{"formula": "Mg6S5Se", "sg": "P3m1", "case": "-1% biaxial strain in the (10-10) plane", "xc": "SevenNet-0 (machine-learned potential)", "atomic volume [Å³/atom]": 23.5}
{"formula": "ordered W0.5Mo0.5O3", "sg": "P2_1, No. 4", "case": "+3% [010] uniaxial strain", "xc": "PBE", "atomic volume [Å³/atom]": 14.6}
{"formula": "wurtzite magnesium telluride", "case": "+2% (11-20) biaxial strain", "xc": "PET-MAD-S 1.6 (machine-learned potential)", "atomic volume [Å³/atom]": 34.5, "experiment": "unstrained MgTe (P63mc): volume = 32.42 Å³/atom (diffraction)"}
{"formula": "Ta5N6", "sg": "P6_3/mcm, No. 193", "xc": "PET-OMat-S (machine-learned potential)", "atomic volume [Å³/atom]": 11.2, "experiment": "volume = 10.92 Å³/atom (diffraction)"}
{"formula": "Ti4AlN3", "sg": "P6_3/mmc, No. 194", "case": "+1.2% [11-20] uniaxial strain", "xc": "GFN1-xTB (tight binding)", "atomic volume [Å³/atom]": 10.3, "experiment": "unstrained Ti4AlN3 (P63/mmc): volume = 11.33 Å³/atom (diffraction)"}
{"formula": "TaCu", "sg": "C2/m, No. 12", "case": "-1% [100] uniaxial strain", "xc": "PBEsol", "atomic volume [Å³/atom]": 15.0}
{"formula": "Zr3GeO8", "sg": "Pmmm", "xc": "PET-MAD-S 1.6 (machine-learned potential)", "atomic volume [Å³/atom]": 12.0, "experiment": "Zr3GeO8 (I-42m): volume = 10.91 Å³/atom (diffraction)"}
{"formula": "Al3P2As", "sg": "P3m1, No. 156", "case": "+0.75% [0001] uniaxial strain", "xc": "MS2", "atomic volume [Å³/atom]": 21.4}
{"formula": "CuIn3As2Se2", "sg": "P-4m2", "case": "+1.5% uniaxial strain along [110]", "xc": "PBEsol", "atomic volume [Å³/atom]": 26.2}
{"formula": "HgB2CSn", "sg": "Pmn2_1, No. 31", "xc": "rev-vdW-DF2", "atomic volume [Å³/atom]": 16.2}
{"formula": "V5CN4", "sg": "R-3m", "xc": "GFN1-xTB (tight binding)", "atomic volume [Å³/atom]": 8.4}
{"formula": "GdRh3B", "sg": "Pm-3m", "case": "-1.2% uniaxial strain along [001]", "xc": "PBEsol", "atomic volume [Å³/atom]": 14.3, "experiment": "unstrained GdRh3B (Pm-3m): volume = 14.64 Å³/atom (diffraction)"}
{"formula": "SbO", "sg": "Pm-3m, No. 221", "xc": "WC", "atomic volume [Å³/atom]": 16.6}
{"formula": "RuCoIrSi6", "sg": "I4mm, No. 107", "xc": "PBEsol", "atomic volume [Å³/atom]": 14.2}
{"formula": "theophrastite (H2NiO2)", "case": "+0.75% (0001) biaxial strain", "xc": "r²SCAN+rVV10", "atomic volume [Å³/atom]": 7.5, "experiment": "unstrained H2NiO2 (P-3m1): volume = 7.80 Å³/atom (293 K, diffraction)"}
{"formula": "NbWMo2S8", "sg": "P3m1, No. 156", "case": "+0.75% [1-100] uniaxial strain", "xc": "GFN1-xTB (tight binding)", "atomic volume [Å³/atom]": 17.2}
{"formula": "WMoO5", "sg": "I4mm, No. 107", "xc": "PBEsol", "atomic volume [Å³/atom]": 17.6}
{"formula": "BaY2MnO5", "sg": "Immm, No. 71", "case": "+0.8% [100] uniaxial strain", "xc": "PBEsol", "atomic volume [Å³/atom]": 13.7}
{"formula": "rhombohedral LaGaO3", "sg": "R-3c", "case": "-0.75% uniaxial strain along [0001]", "xc": "PBE", "atomic volume [Å³/atom]": 12.1, "experiment": "unstrained LaGaO3 (R-3c): volume = 11.91 Å³/atom (diffraction)"}
{"formula": "ordered PbZr0.5Ti0.5O3", "sg": "P4mm, No. 99", "case": "-0.8% (001) biaxial strain", "xc": "PET-OMAD-S+D3(BJ) (machine-learned potential)", "atomic volume [Å³/atom]": 13.0}
{"formula": "Cd5ZnP2BiAs", "sg": "Amm2, No. 38", "xc": "PBEsol", "atomic volume [Å³/atom]": 24.4}
{"formula": "SrPbTi2O6", "sg": "P4/mmm, No. 123", "case": "-0.75% (001) biaxial strain", "xc": "PET-MAD-S 1.6 (machine-learned potential)", "atomic volume [Å³/atom]": 11.9}
{"formula": "barium monoferrite (BaFe2S4)", "case": "+1% [100] uniaxial strain", "xc": "PBE", "atomic volume [Å³/atom]": 22.5}
{"formula": "magnesium phosphide (Mg3P2)", "sg": "P-3m1, No. 164", "xc": "SevenNet-l3i5 (machine-learned potential)", "atomic volume [Å³/atom]": 19.6, "experiment": "Mg3P2 (Pn-3m): volume = 20.75 Å³/atom (diffraction)"}